AuCu₅Sn₆ in C2/m, +1.5% biaxial strain in the (010) plane by PBE => volume 20.4 Å³/atom
ordered Mg₀.₂₅Zn₀.₇₅O in Cm by PBEsol => volume 11.9 Å³/atom
titanium dioxide (TiO₂) in P3₂21 by LDA => volume 19.1 Å³/atom; vs measured: TiO2 (P42/mnm): volume = 10.38 Å³/atom (diffraction)
ordered In₀.₇₅Ga₀.₂₅S in P3m1 by MACE-MPA-0+D3(BJ) (machine-learned potential) => volume 25.8 Å³/atom